{"formula": "FeMgRbF6", "sg": "Ima2", "xc": "r²SCAN+U", "mass per unit volume [g/cm3]": 3.38, "energy above the convex hull of competing phases [meV per atom]": 1}
{"formula": "LiAlS2", "sg": "Pna21", "xc": "r²SCAN", "computed smallest direct gap [eV]": 4.89}
{"formula": "LaSrAsTe", "sg": "P4/mmm", "xc": "GGA-PBE", "formation energy from the elements [eV atom⁻¹]": -1.5}
{"formula": "NiFeF6", "sg": "P4/m", "xc": "r²SCAN+U", "mass per unit volume [g/cm3]": 3.64, "energy above the convex hull of competing phases [meV per atom]": 54}
{"formula": "AgLi2F6", "sg": "C2/m", "xc": "r²SCAN", "atomic volume [A^3/atom]": 11}
{"formula": "VFe2S4", "sg": "Cc", "xc": "r²SCAN+rVV10", "mass per unit volume [g/cm3]": 4.17, "energy above the convex hull of competing phases [meV per atom]": 50, "cohesive energy per atom [eV atom⁻¹]": 4.63}
{"formula": "Na2SrP4O12", "sg": "P4/nbm", "xc": "r²SCAN", "atomic volume [A^3/atom]": 13, "observed": "volume 12.74 Å³/atom (diffraction)"}
{"formula": "TiK2S3", "sg": "C2/c", "xc": "r²SCAN+rVV10", "computed smallest direct gap [eV]": 1.43}
{"formula": "VO3H3", "sg": "Cc", "xc": "r²SCAN+U+rVV10", "maximum magnetic moment on an individual atom [μ_B]": 1.56, "magnetization [T]": 0.45, "energetic preference for ferromagnetism over the lowest-lying alternative ordering [meV per magnetic atom]": 3.1}
{"formula": "V6Ta2Zr", "sg": "P-3m1", "xc": "GGA-PBE", "shear modulus G [GPa]": 31, "Young's modulus [GPa]": 89}
{"formula": "Fe4VB8", "sg": "Immm", "xc": "r²SCAN", "net magnetization [μB/atom]": 0.0}
{"formula": "Pt7In", "sg": "Fm-3m", "xc": "r²SCAN", "atomic volume [A^3/atom]": 16}
{"formula": "Er3O4Br", "sg": "Cmcm", "xc": "GGA-PBE", "atomic volume [A^3/atom]": 16}
{"formula": "CrNi6Si", "sg": "P4/mmm", "xc": "r²SCAN", "mass per unit volume [g/cm3]": 8.35, "energy above the convex hull of competing phases [meV per atom]": 48, "cohesive energy per atom [eV atom⁻¹]": 4.68, "electronic density of states at the Fermi level N(EF) [per eV per atom]": 0.95}
{"formula": "PtFe2", "sg": "I4_1/amd", "xc": "r²SCAN", "maximum magnetic moment on an individual atom [μ_B]": 3.14, "magnetization [T]": 1.85, "abs((N_↑ − N_↓)/(N_↑ + N_↓)) at EF [%]": 60, "energetic preference for ferromagnetism over the lowest-lying alternative ordering [meV per magnetic atom]": 78}
{"formula": "PbP2O6", "sg": "P-31m", "xc": "HSEsol", "formation energy from the elements [eV atom⁻¹]": -2.0}